First-principles data

Compound, Symmetry, System, Method, Remark, Result, measured
GaIn3P4, "Cm, #8", "(100) biaxial strain, ε = -0.5%", PET-MAD-S 1.6 (machine-learned potential), -, volume 24.1 Å³ per atom, -
YGa3, Pm-3m, -, PBEsol, -, bulk modulus 76 GPa, -
BaBiHfNaO6, "F-43m, #216", -, PBE, -, volume 14.6 Å³ per atom, -
Mo6SbS8, R-3, +4.5% biaxial strain in the (0001) plane, r2SCAN, -, strain normal to the (0001) plane -1.793 %, -
GeSn2Te3, "P-3m1, #164", +1.2% strain applied along the [1-100] axis, PET-OMAD-S (machine-learned potential), -, "energy relative to the unstrained cell 0.555 meV/atom; uniaxial stress, positive in tension 0.501 GPa", -
AsGaIn4P4, "Cm, #8", "(001) biaxial strain, ε = -1%", PBEsol, -, mean electron effective mass 0.04 electron masses, -
ZnSnO2, P4mm, at 1 GPa, PBE+D3(BJ), -, change in volume -4.103 %, -
Ba2O6SnZr, "P4/mmm, #123", "+2.4% (001) biaxial strain, out-of-plane dimension fixed", PBEsol, -, mean electron effective mass 0.30 electron masses, -
AlB2InN4, "R3m, #160", -, PBE, -, hole mass (harmonic mean over directions) 0.762 m_e, -
Ni6SbTe2, "I4mm, #107", "(110) biaxial strain, ε = -1%", LDA, -, calculated band gap 0.00 eV, -
CsO6Te2, "R-3m, #166", "(11-20) biaxial strain, ε = -1%", PBEsol, "doubtful: the cells may differ in a second way, such as a distortion that only some of them made, so their differences needn't come from the stated change", volume 15.7 Å³ per atom, "unstrained CsO6Te2 (R-3m): volume 15.55 Å³/atom (298 K, diffraction)"
AlGa3Sb4, "P3m1, #156", shear strain of +0.75% between the [1-100] and [11-20] directions, PBE+D3(BJ), doubtful: the gap is so narrow that the bands may be crossed or inverted, calculated smallest direct gap 0.094 eV, -
GeO4Sn, "Cmmm, #65", -3% strain applied along the [001] axis, PBEsol, -, lattice constant a 6.541 Å; lattice constant b 6.614 Å; lattice constant c 2.962 Å; density 6.618 g/cm³; mean distance to the nearest neighbour 1.929 Å; shortest distance from Sn to its first shell of neighbours 2.011 Å, -
Nb2Se3Te, "P3m1, #156", "(0001) biaxial strain, ε = +1%", PBE+D3(BJ), -, "density of states within about 0.2 eV of the Fermi level 0.910 states/eV per atom; energy relative to the unstrained cell 2.180 meV/atom; mean in-plane stress, positive in tension 1.677 GPa", -
CSiSnTa, "P3m1, #156", -, LDA, -, density of states within about 0.4 eV of the Fermi level 0.549 states/eV per atom, -
cubic perovskite BaIrO3, -, -, PBEsol, -, density of states within about 0.2 eV of the Fermi level 0.822 states/eV per atom; shear modulus (Hill average) 68.73 GPa; Young's modulus (Hill average) 183.4 GPa; elastic constant C11 261.7 GPa; elastic constant C12 145.3 GPa; elastic constant C44 76.83 GPa, -
Sr2TiTaO6, P4/mmm, -, PBEsol, -, density of states within about 0.2 eV of the Fermi level 0.215 states/eV per atom, -
CdZnSeS, Pmm2, "-3% biaxial strain in the (001) plane, other dimensions held", LDA+U, -, "energy relative to the unstrained cell 20.03 meV/atom; mean in-plane stress, positive in tension -5.028 GPa", -
AlBiCo2, "P2_1, #4", -1% strain applied along the [010] axis, PBE, -, "energy relative to the unstrained cell 0.624 meV/atom; uniaxial stress, positive in tension -1.316 GPa", -
CGe2Si, "P3m1, #156", external pressure of 8 GPa, r2SCAN, -, calculated band gap 0.00 eV, -
CoMo2S4, "C2/m, #12", -, LDA, -, calculated band gap 0.00 eV, -
CoO2Zn, "Cm, #8", "-2.25% (001) biaxial strain, out-of-plane dimension fixed", rigid-ion Morse (force field), -, "energy relative to the unstrained cell 12.29 meV/atom; mean in-plane stress, positive in tension -7.794 GPa", -
SSeSn, -, "2D slab, isotropic in-plane strain of +1%", CHGNet 0.3.0 (machine-learned potential), without LO-TO splitting, highest zone-center phonon frequency 250 cm⁻¹, -
C54 Si2Ti, -, -, r2SCAN, -, longest distance from Ti to its first shell of neighbours 2.780 Å, -